DFT results

According to MACE-MPA-0 (machine-learned potential), TiMo3 (space group R-3m) (remark: without LO-TO splitting) has a highest optical phonon frequency at Γ of 260 cm^-1.
At the LDA level, rutile SnO2 (-3% strain applied along the [001] axis) shows a volume per atom of 12 A^3/atom. In the lab, unstrained SnO2 (P42/mnm) shows a volume of 11.92 Å³/atom (diffraction).
According to PBE0@PBE, ordered W0.5Mo0.5S0.75Te1.25 (space group Pm, No. 6) (remark: doubtful: the step to a band edge, which was taken from another method's bands, may not hold here) has a calculated band-gap energy of 1.4 eV.
At the vdW-DF-cx level, VGeSi (space group I4mm, No. 107) shows a calculated band-gap energy of 0.0 eV.
According to LDA, Ge2BiIn3Se8 (space group C222, No. 21) has a DOS near E_F (about ±0.4 eV) of 0.283 states/eV per atom.
According to LDA, TiGe3O8 (space group Immm) has a volume per atom of 10 A^3/atom.
According to PBEsol, WHf3Si4 (space group Pmm2, No. 25) (cell parameters taken from WTi3Si4) has a DOS near E_F (about ±0.2 eV) of 0.417 states/eV per atom.
At the PBEsol level, zinc-blende HgSe (space group F-43m, No. 216) (remark: doubtful) shows a D_calc of 8.011 g/cc. When HgSe (F-43m) is measured, the density is 8.26 g/cm³ (cubic).
According to mBJ, Lu2ScAlO6 (space group I4/m, No. 87) (pressurized to 8 GPa) has an electron effective mass m* of 0.93 m0.
At the PBE level, ordered CsPbCl1.5I1.5 (space group Pmm2, No. 25) shows a directional harmonic mean hole mass ⟨1/m_h*⟩⁻¹ of 0.269 m0.
At the PET-OMat-S (machine-learned potential) level, Zr2VRu3Si3 (space group Amm2, No. 38) shows an E_f of -0.8 eV atom⁻¹.
According to PBE+D3(BJ), Cs4Au6S5 (space group P31m, No. 157) (-1.5% strain applied along the [11-20] axis) has a calculated lowest direct bandgap of 2.312 eV.
According to B3LYP, GeTiO4 (space group F-43m) (-4.5% biaxial strain in the (001) plane, other dimensions held) has a calculated band-gap energy of 6.8 eV.
At the rev-vdW-DF2 level, Cu2WS2Se2 (space group P2, No. 3) shows a unit cell dimension a of 5.354 Å, a cell parameter along the b axis of 5.448 Å, a lattice constant c of 5.454 Å, a D_calc of 5.564 g/cc, an average nearest-neighbor distance of 2.301 Å and an interaxial angle β in the conventional cell of 90.81 degrees.
At the MACE-MPA-0 (machine-learned potential) level, Fe3IrNi2B6 (space group Amm2, No. 38) shows a volume per atom of 8 A^3/atom.
At the HSE06 level, a two-dimensional structure of ordered AlTe0.25Se0.5S0.25 shows a calculated lowest direct bandgap of 2.310 eV.
According to MACE-MPA-0 (machine-learned potential), wurtzite ZnO (space group P63mc) has a Voigt–Reuss–Hill shear modulus of 40.12 GPa, a VRH Young's modulus of 109.2 GPa, an elastic modulus C11 of 189.8 GPa, an elastic modulus C12 of 111.6 GPa, an elastic modulus C13 of 94.10 GPa and an elastic modulus C33 of 202.2 GPa. As measured, it has a shear modulus of 45.5 GPa (single crystal, 298 K), a Young's modulus of 123.5 GPa (polycrystal, 298 K), a C11 of 209 GPa (zincite, single crystal, 298 K), a C12 of 119.7 GPa (wurtzite), a C13 of 105 GPa (wurtzite) and a C33 of 210.9 GPa (zincite, single crystal, 298 K).
At the PBE+D3(BJ)-ATM level, LiScS2 (space group R-3m, No. 166) (biaxially strained by -2% in the (0001) plane) (remark: without LO-TO splitting) shows a highest optical phonon frequency at Γ of 384 cm^-1.
At the PBEsol level, Ti2CN (space group P4/mmm, No. 123) (pressurized to 2 GPa) shows a volume per atom of 10 A^3/atom.
At the revPBE level, IrPt2CuAl2 (space group P-4m2, No. 115) shows an E_f of -0.3 eV atom⁻¹.
According to revPBE, RuCoNi2Si8 (space group P2/m) (at 7.5 GPa) has a DOS near E_F (about ±0.4 eV) of 0.265 states/eV per atom.
At the PBEsol level, ordered LiTa0.5Nb0.5O3 (space group R3, No. 146) (under uniaxial strain of +3.6% in the [0001] direction, other dimensions fixed) shows a calculated lowest direct bandgap of 3.465 eV.
According to PBE+U, Tl4MnF7 (space group I-4m2, No. 119) has a net spin moment of 0.0 Bohr magnetons per atom.
According to SevenNet-l3i5 (machine-learned potential), SnS (space group Pnma) (remark: without LO-TO splitting) has a highest optical phonon frequency at Γ of 263 cm^-1.
According to r²SCAN, a two-dimensional structure of ordered Sn0.5Ge0.5SSe (-1% uniaxial strain along the shortest lattice vector) has a calculated lowest direct bandgap of 0.659 eV.
According to r2SCAN+rVV10, W3MoO8 (space group P-6m2) has a calculated band-gap energy of 0.4 eV.
According to LDA (VWN), MnIr2Au (space group Pmm2, No. 25) (remark: not the ground state) has a net spin moment of 0.8 Bohr magnetons per atom.
According to r²SCAN, NbWMo2Se8 (space group Imm2, No. 44) has a calculated band-gap energy of 0.0 eV.
According to SevenNet-0 (machine-learned potential), YScLa2O6 (space group P-3m1, No. 164) has a Voigt–Reuss–Hill shear modulus of 18.82 GPa, a VRH Young's modulus of 53.34 GPa, an elastic modulus C11 of 156.7 GPa, an elastic modulus C12 of 132.0 GPa, an elastic modulus C13 of 62.74 GPa and an elastic modulus C33 of 149.2 GPa.
According to PBE, S (space group P3121, No. 152) has a calculated lowest direct bandgap of 2.233 eV.
According to rev-vdW-DF2, 4H-SnS2 has a calculated band-gap energy of 0.7 eV. In the lab, SnS2 (P63mc) shows a band gap of 2.22 eV (4-layer polytype, optical absorption).
According to MACE-MPA-0 (machine-learned potential), Hf2NbTi5Si8 (space group Pmm2, No. 25) (biaxially strained by -2.4% in the (010) plane) has an E_strain of 5.880 meV per atom and a mean biaxial stress (tension positive) of -2.608 GPa.